DFT results

PBE predicts that FePt$_{2}$Ni [P4/mmm] (3 GPa) has an average DOS within approximately ±0.2 eV of the Fermi level of 0.844 states/eV per atom, a Fermi velocity averaged over the Fermi surface of 3.450 10⁵ m/s, a spin polarization near the Fermi level of -55.22 %, a largest local spin magnetic moment μ$_{spin}$ of 3.158 Bohr magnetons, an orientationally averaged unscreened plasma frequency of 5.965 eV and an unscreened plasma energy in the basal plane of 6.099 eV.
PBE predicts that Ti$_{3}$Co$_{2}$NiSi$_{3}$ [Amm2] (+1.5% isotropic strain within the (001) plane) has a d$_{max}$ from Ti to its first coordination shell of 3.148 Å and a strain component in the direction normal to (001) of -1.111 %.
In the lab, Ti4FeS8 (C2/m) shows a volume of 17.82 Å³/atom (diffraction). PBEsol predicts that Ti$_{4}$FeS$_{8}$ [C2/m] has an atomic volume of 16.0 Å3/atom.
PBEsol gives a 2D slab of NbSSe a lowest q = 0 optical phonon frequency ν$_{opt}$ (minus sign if imaginary) of 159.8 cm⁻¹.